| Formula | Symmetry | System | Functional | Remark | Result | experimental value |
|---|---|---|---|---|---|---|
| InGaAl2AsP2Sb | Pm | 3 + 3 superlattice | LDA | doubtful: it includes the strain energy of another functional's geometry | E<sub>form</sub> -0.29 eV per atom | - |
| NbSe2 | - | sheet, two layers, turned 180°, Se over a hollow | r2SCAN | - | E<sub>vac</sub> − E<sub>F</sub> 5.72 eV | - |
| paraelectric hexagonal YMnO<sub>3</sub> | - | - | PET-OMat-S (machine-learned potential) | - | V/N 12.9 A^3/atom | YMnO3 (P63cm): volume 12.37 Å³/atom (180 K, diffraction) |
| W<sub>2</sub>TiRuIr<sub>4</sub> | Pmm2, no. 25 | 1 + 1 superlattice | PBEsol | - | density ρ 18.48 g/cc; average nearest-neighbor distance ⟨d<sub>NN</sub>⟩ 2.690 Å; a-axis lattice constant 2.750 Å; b-axis lattice constant 8.815 Å; unit-cell parameter c 4.764 Å; average nearest-neighbor distance around Ru (CN = 12) 2.718 Å | - |